Al1 Cu1 in P4/mmm by PET-OMat-S (machine-learned potential) => volume 13.8 Å³ per atom [measured: Al1 Cu1 (C2/m): volume 14.03 Å³/atom (diffraction)]
AgHF2 in R-3m by PET-MAD-S 1.6 (machine-learned potential) => volume 13.8 Å³ per atom
WSnTeSe3 in C2/m by optB88-vdW => volume 29.3 Å³ per atom
CdZnCl4 in C2/m by PBE+D3(BJ) => volume 23.1 Å³ per atom
HfTiSiGeO8 in I-4m2 by WC => volume 10.7 Å³ per atom
cubic perovskite cesium cadmium bromide in Pm-3m by PET-OMat-S (machine-learned potential) => volume 35.5 Å³ per atom [measured: volume 30.28 Å³/atom (diffraction)]
P1 Se5 Ti1 Tl1 in C2/m by PBE => volume 30.2 Å³ per atom
zinc-blende NbN in F-43m by r2SCAN => volume 13.4 Å³ per atom [measured: NbN (Fm-3m): volume 10.57 Å³/atom (diffraction)]
Bi2 In1 Sb1 Te6 in Pm by PBE+D3 => volume 33.8 Å³ per atom
Pb1 S1 Se1 Sn1 in R3m by PBEsol => volume 25.9 Å³ per atom
Ge5 Si3 Sn2 in C2 by PBEsol => volume 23.8 Å³ per atom
O6 Pb1 Sn1 Sr1 Ti1 in F-43m by PBE+U => volume 13.2 Å³ per atom
S4 Sn1 Zr1 in P2/m by PET-OMat-S+D3(BJ) (machine-learned potential) => volume 22.3 Å³ per atom
Hf1 N5 Zr4 in Immm by PET-MAD-S 1.6 (machine-learned potential) => volume 12.1 Å³ per atom
rock-salt tantalum carbide by PBE => volume 11.2 Å³ per atom [measured: volume 11.04 Å³/atom (diffraction)]
Al1 Ga1 N2 in P3m1 by r²SCAN+rVV10 => volume 10.8 Å³ per atom